ordered Sn0.5Ge0.5 (#44) was studied in r2SCAN meta-GGA, where its volume per atom equals 28.9 Å3/atom. AgNi2Al (#216) (at 12 GPa) was studied in EAM (force field), where its volume per atom equals 12.8 Å3/atom. Within MACE-MPA-0 (machine-learned potential), AgSbSSe (#160) is found to have a volume per atom of 29.4 Å3/atom. ZrTiCu2 (P4mm) (-0.5% biaxial strain in the (001) plane) was studied in DFT (PBEsol), where its volume per atom equals 15.4 Å3/atom. In3PAs2 (#119) was studied in DFT (PBEsol), where its volume per atom equals 27.1 Å3/atom. Ti2VMoN2 (#44) was studied in DFT (PBEsol), where its volume per atom equals 11.7 Å3/atom. B2AsSb (#160) (-2% uniaxial strain along [0001]) was studied in DFT (PBEsol), where its volume per atom equals 15.4 Å3/atom. Within WC, HgSO4 (#216) is found to have a volume per atom of 25.5 Å3/atom. As measured, HgSO4 (Pmn21) has a volume of 12.65 Å³/atom (diffraction).